Simulation summary

When LiAlSi2N4 [I-4] is calculated with PET-OMAD-S+D3(BJ) (machine-learned potential), the incompressibility is 190 GPa.
We ran PBE+D3(BJ) on InAl$_{5}$N$_{3}$As$_{3}$ [P3m1] (under 4 GPa) and found that its average volume per atom is 15.5 A^3/atom.
When Ta$_{7}$Cr$_{3}$B$_{8}$ [P6/mmm] is calculated with PBE, the lattice parameter a is 8.391 Å and the c-axis length is 3.263 Å.
When SrGaSnH [P3m1] is calculated with GW (G0W0 from PBE), the calculated band-gap energy is 0.77 eV.
We ran MACE-MPA-0 (machine-learned potential) on TiNbN$_{2}$ [P4/mmm] (+1.6% [001] uniaxial strain, lateral dimensions fixed) and found that its elastic strain energy is 4.362 meV per atom and its longitudinal stress in uniaxial tension (+) or compression (−) is 8.157 GPa.
When ZrSi$_{2}$O$_{6}$ [C2] is calculated with PBE, the calculated direct band gap is 5.389 eV.
When ScGaN$_{2}$ [R$\bar{3}$m] is calculated with PW91, the average volume per atom is 10.7 A^3/atom.
We ran CHGNet 0.3.0 (machine-learned potential) on Fe3Ni2 [C2/m] (+1.2% biaxial strain in the (100) plane) and found that its average volume per atom is 11.5 A^3/atom.
When W$_{2}$MoO$_{9}$ [P$\bar{3}$m1] is calculated with HSE06@PBE, the calculated band-gap energy is 1.82 eV.
When Al4PbSi [R3m] is calculated with PBEsol, the average volume per atom is 20.5 A^3/atom.
We ran PBE on SnGe$_{9}$ [Imm2] (remark: doubtful) and found that its average DOS within approximately ±0.2 eV of the Fermi level is 0.039 states/eV per atom.
We ran r2SCAN on C40 VSi$_{2}$ and found that its lattice parameter a is 4.534 Å, its c-axis length is 6.322 Å, its ρ is 4.741 g/cm³, its ⟨d$_{NN}$⟩ is 2.472 Å, its shortest Si–neighbor distance in the first coordination shell is 2.464 Å and its longest Si–neighbour distance in the first coordination sphere is 2.651 Å. When it is measured, a = 4.562, c = 6.359 Å (hexagonal, CrSi2 type) and the density is 4.5 g/cm³ (hexagonal).
We ran MACE-MPA-0 (machine-learned potential) on LiCuH2 [R-3m] (started as C2/m) and found that its incompressibility is 27 GPa.
We ran PBEsol on Pt$_{2}$GaBi [Pmmn] and found that its frequency of the lowest Γ-point optical mode (negative values denote imaginary frequencies) is 24.57 cm^-1.
When Ba$_{3}$HfTi$_{2}$O$_{9}$ [P4mm] ((001) in-plane biaxial strain of -3.6%) is calculated with RPBE, the calculated direct band gap is 2.386 eV.
When CoPtSi$_{2}$ [P2$_{1}$] ((010) in-plane biaxial strain of +1.5%) is calculated with PBEsol, the average DOS within approximately ±0.2 eV of the Fermi level is 0.394 states/eV per atom, the elastic strain energy is 3.051 meV per atom and the mean in-plane stress (negative in compression) is 2.504 GPa.
When hexagonal WC [P$\bar{6}$m2] is calculated with LAK, the average volume per atom is 10.6 A^3/atom. Measurements on it find a volume of 10.38 Å³/atom (diffraction).
We ran GW (G0W0 from PBEsol) on HfSnO$_{4}$ [Cmmm] (-2.4% strain applied along the [100] axis) and found that its calculated band-gap energy is 4.19 eV.
We ran GFN1-xTB (tight binding) on InAlGa2P4 [Cm] and found that its average volume per atom is 22.9 A^3/atom.
When Ca$_{3}$Zr$_{2}$SnO$_{9}$ [P4/mmm] (under 3 GPa) is calculated with PET-OMat-S (machine-learned potential), the average volume per atom is 13.7 A^3/atom.
We ran PBE on Cd$_{3}$CSe [Pmmm] (fixed Cd$_{3}$CTe cell) and found that its average DOS within approximately ±0.2 eV of the Fermi level is 0.211 states/eV per atom.
When Ti$_{3}$Pd$_{3}$Ga$_{2}$B [Amm2] (fixed Ti$_{3}$Ni$_{3}$Ga$_{2}$B cell) is calculated with PBEsol, the average DOS within approximately ±0.2 eV of the Fermi level is 0.609 states/eV per atom.
When HfPtTe4 [P2/m] is calculated with PBE+D3(BJ), the lattice parameter a is 6.086 Å, the b lattice parameter is 3.995 Å, the c-axis length is 6.661 Å, the ρ is 9.067 g/cm³, the ⟨d$_{NN}$⟩ is 2.769 Å and the lattice parameter β (conventional cell) is 91.30 °.
We ran LDA (VWN) on V$_{2}$SSe$_{3}$ [P3m1] and found that its magnetic moment per atom is 0.18 Bohr magnetons per atom.
We ran B3LYP on TaNbO5 [Pmc21] and found that its calculated band-gap energy is 4.34 eV.
We ran HSE06@PBE on Ga2SiO5 [Pnnm] (+1% biaxial strain in the (010) plane) and found that its calculated direct band gap is 4.846 eV.
When TiReFeCo [P4mm] is calculated with PBEsol, the calculated band-gap energy is 0.00 eV.
We ran PBE on Bi2FeAlO6 [R3] (+3% uniaxial strain along [0001], other dimensions held) (remark: doubtful) and found that its m$_{e}$* is 6.66 mₑ.
We ran GW (G0W0 from PBE) on chalcopyrite-type LiPN$_{2}$ and found that its calculated band-gap energy is 5.28 eV.
We ran PBE on AgBiV4O12 [P-1] (+3% uniaxial strain along [010], other dimensions held) and found that its ⟨d$_{NN}$⟩ is 1.800 Å, its shortest V–neighbor distance in the first coordination shell is 1.631 Å and its longest V–neighbour distance in the first coordination sphere is 2.012 Å.
When Ga$_{6}$AsN$_{5}$ [P31m] is calculated with HSE06@PBE, the calculated band-gap energy is 2.05 eV.
We ran PBE on WReO$_{6}$ [P4/mmm] and found that its average DOS within approximately ±0.2 eV of the Fermi level is 0.165 states/eV per atom.